Simulation summary

When Mg3Zn2Se2Te3 in R3m (+3% biaxial strain in the (10-10) plane, other dimensions held) is calculated with r2SCAN (remark: without LO-TO splitting), the top zone-centre optical mode is 295 cm-1.

We ran vdW-DF-C09 on rocksalt cadmium sulfide (+3% uniaxial deformation along [001]) and found that its V/N is 20.3 Å3/atom. In experiments on unstrained CdS (F-43m), the volume is 24.81 Å³/atom (diffraction).

When tetragonal LiLa2CuO2S2 in P-4m2, no. 115 is calculated with r2SCAN, the V/N is 17.1 Å3/atom.

When tetragonal ScZrGa in I4mm, no. 107 is calculated with HSE12, the DOS within ~0.2 eV of EF is 0.468 states/eV per atom and the mean carrier speed at the Fermi energy is 4.717 10⁵ m/s.